Calculated properties

Calculations on cubic InNNi₃ in Pm3̄m, cubic with the RPA on formation and cohesion (on r2SCAN's orbitals) (remark: from fcc In) yield a formation energy by the RPA of -0.097 eV per atom.

With the RPA on formation and cohesion (on r2SCAN's orbitals), we obtain for cubic Ru₂Th in Fd3̄m, cubic a formation energy by the RPA of -0.22 eV per atom. Measurements on it find a formation enthalpy of -86.69 kJ/mol (high-temperature direct synthesis calorimetry).

Calculations on monoclinic B₂BaS₄ in Cc, monoclinic with the RPA on formation and cohesion (on r2SCAN's orbitals) yield a formation energy by the RPA of -1.19 eV per atom and a cohesive energy by the RPA of 4.60 eV per atom.

Calculations on tetragonal AlCu₂InSe₄ in I4̄, tetragonal with the RPA on formation and cohesion (on r2SCAN's orbitals) (remark: from fcc In) yield a formation energy by the RPA of -0.713 eV per atom.

Calculations on spinel zinc indate in Fd3̄m, cubic with the RPA on formation and cohesion (on r2SCAN's orbitals) (remark: from fcc In) yield a formation energy by the RPA of -1.81 eV per atom.

With the RPA on formation and cohesion (on r2SCAN's orbitals), we obtain for orthorhombic CaLiP in Pnma, orthorhombic a formation energy by the RPA of -1.16 eV per atom and a cohesive energy by the RPA of 3.27 eV per atom.

Calculations on tetragonal Be₂GeP₄Si in I4̄, tetragonal with the RPA on formation and cohesion (on r2SCAN's orbitals) yield a formation energy by the RPA of -0.44 eV per atom and a cohesive energy by the RPA of 3.95 eV per atom.

Calculations on orthorhombic V₃Zn in Cmmm, orthorhombic with the RPA on formation and cohesion (on r2SCAN's orbitals) yield a formation energy by the RPA of 0.00 eV per atom.

Calculations on orthorhombic BLa₂Pt₈ in Amm2, orthorhombic with the RPA on formation and cohesion (on r2SCAN's orbitals) yield a formation energy by the RPA of -0.819 eV per atom.

Calculations on AlSI in P21/c with the RPA on formation and cohesion (on r2SCAN's orbitals) yield a formation energy by the RPA of -1.11 eV per atom and a cohesive energy by the RPA of 3.49 eV per atom.

Calculations on orthorhombic perovskite yttrium indium oxide with the RPA on formation and cohesion (on r2SCAN's orbitals) (remark: from fcc In) yield a formation energy by the RPA of -2.85 eV per atom.

With the RPA on formation and cohesion (on r2SCAN's orbitals), we obtain for orthorhombic MnSiZr in Pnma, orthorhombic (remark: from hcp Zr and α-Mn) a formation energy by the RPA of -0.724 eV per atom.